DFT results

[MS-B86bl] tetragonal FeCoNi4S8 in I-4m2, neutral missing S atom (next to 1 Co and 3 Ni), 28-atom host supercell: DOS near EF (about ±0.4 eV) = 0.589 states/eV per atom
[HSE12s] B2 VRu, (110) facet, 6.3 Å slab (remark: doubtful: it includes the strain energy of another functional's geometry): surface energy γ = 2.49 J/m2
[r2SCAN] rhombohedral Ba2AuO2I in R-3m, (11-20) facet, 6.5 Å slab: conduction band minimum below the vacuum level = 1.74 eV
[r2SCAN] tetragonal BaTiS3 in P4mm: cell volume per atom = 22.6 Å^3/atom; vs measured: BaTiS3 (P63/mmc): volume 22.92 Å³/atom (diffraction)
[HSE06] orthorhombic Cs2MgPb in Cmcm, neutral interstitial He, 32-atom host supercell: maximum host-atom displacement = 0.063 Å
[PBEsol] tetragonal Ca3Ag2 in P4/mbm, (101) facet, 11.4 Å slab: DOS near EF (about ±0.2 eV) = 0.710 states/eV per atom
[HSE06] RuPdGa2, film, in (110) orientation,, thickness ~9 Å, Al replacing the outermost Ga atoms: DOS near EF (about ±0.2 eV) = 0.284 states/eV per atom
[r2SCAN] orthorhombic FePd6Au5 in Cmmm, (010) facet, 11.9 Å slab: net magnetization = 0.39 μ_B/atom
[r2SCAN+rVV10] NiMoF6 in R-3, neutral H interstitial, 32-atom cell, from the pure elements: E_f = 0.56 eV
[PBEsol] monoclinic Sc4TaNb3O16 in C2: effective mass of electrons = 2.11 m₀
[HSE06] trigonal GaSiO3 in P-31m, (11-20) facet, 7.0 Å slab: conduction band minimum below the vacuum level = 3.45 eV
[OFR2] Zr5Pb3Sn in P63/mcm, In substituting for Sn, 1 in 4: DOS near EF (about ±0.4 eV) = 0.630 states/eV per atom